Simulation summary

| formula | space group | case | theory | result | lab value |
|---|---|---|---|---|---|
| matlockite-type BaFBr | P4/nmm | - | PBE | static permittivity 10.2 | - |
| AuBr | P4_2/ncm | -2.4% (001) biaxial strain | LDA | mean electron mass 0.57 electron masses | - |
| SnGe2S3 | Cm | - | PET-OMAD-S (machine-learned potential) | energy of formation -0.33 eV per atom | - |
| Ge5Si2C3 | R3m | +2.4% [0001]/[11-20] shear strain | PBE | density of states within about 0.2 eV of the Fermi level 0.185 states/eV per atom; energy relative to the unstrained cell 1.287 meV/atom; shear stress 0.978 GPa | - |
| ZrN | P6_3/mmc | -4.5% biaxial strain in (0001), no Poisson relaxation | WC | calculated band gap 0.00 eV | unstrained ZrN (NaCl type, Fm-3m): band gap = 0 eV (a metal, no gap) |
| NbWGe2Si2 | Cm | -2% biaxial strain in the (001) plane | PBE+SOC | density of states within about 0.2 eV of the Fermi level 0.281 states/eV per atom | - |
| ScGaAl2N4 | Cm | - | PET-OMat-S (machine-learned potential) | bulk modulus 167 GPa | - |
| Hg6S2SeTe3 | Cm | -1% (001) biaxial strain | MACE-MPA-0+D3(BJ) (machine-learned potential) | volume 30.9 Å³ per atom | - |
| Zn2STe | P-4m2 | - | GW (G0W0@PBE) | calculated band gap 1.57 eV | ZnS0.5Te0.5 (alloy): band gap = 2.36 eV |
| CuMn2BiSe4 | Cm | - | PBEsol | lattice constant a 13.99 Å; lattice constant b 4.119 Å; lattice constant c 6.655 Å; density 6.061 g/cm³; mean distance to the nearest neighbour 2.457 Å; β of the conventional cell 93.77 ° | - |
| Li2NbPO6 | R3 | - | PBEsol | volume 9.5 Å³ per atom | - |
| Ti4Pt3NiSi8 | Pm | uniaxial [001] strain of +2% | PBE | longest distance from Pt to its first shell of neighbours 2.938 Å; mean transverse strain -0.703 % | - |
| SiIn | I-4m2 | - | rSCAN | energy of formation 0.46 eV per atom | - |
| Li2MnN2 | P-3m1 | uniaxial [1-100] strain of +1.5% | LAK | largest spin moment on one atom 3.121 μB; energy relative to the unstrained cell 1.661 meV/atom; uniaxial stress, positive in tension 4.475 GPa | - |
| In3GaN4 | P-43m | - | PBEsol | volume 14.4 Å³ per atom | - |
| 6H-SiC | - | +1.5% (0001) biaxial strain | GFN1-xTB (tight binding) | volume 11.6 Å³ per atom | unstrained SiC (6-layer polytype, P63mc): volume = 10.36 Å³/atom (diffraction) |